Q: What does r2SCAN give for CsK2Ni3F9 [R-3m]?
A: The magnetic moment is 0.1 μ_B/atom.

Q: What does rSCAN give for LaNdO3 [P3m1, No. 156]?
A: The magnetic moment is 0.6 μ_B/atom.

Task: estimate the PW91 result for sodium iron trifluoride [Cmcm, No. 63] (FM).
Answer: magnetic moment 0.8 μ_B/atom

Task: estimate the PBE result for B20 manganese monosilicide [P213, No. 198] (+0.8% [111] uniaxial strain).
Answer: magnetic moment 0.4 μ_B/atom
In experiments on unstrained MnSi (B20, P213), the saturation moment per atom is 0.2 μB (spontaneous moment per Mn; helimagnetic in zero field).

Task: estimate the r2SCAN result for Co2FeAl3O8 [R-3m].
Answer: magnetic moment 0.0 μ_B/atom

Task: estimate the PW91 result for Hf3V2N5 [Immm].
Answer: magnetic moment 0.3 μ_B/atom

Q: What does r2SCAN give for antiperovskite Mn3NPd [Pm-3m, No. 221] (AFM, alternating (111) planes)?
A: The magnetic moment is 0.0 μ_B/atom.

Q: What does revPBE give for FeMn2Sn [Fm-3m, No. 225]?
A: The magnetic moment is 2.0 μ_B/atom.
As measured, FeMn2Sn (alloy, P63/mmc) has a saturation moment per atom of 1.045 μB (5 K, neutron powder diffraction).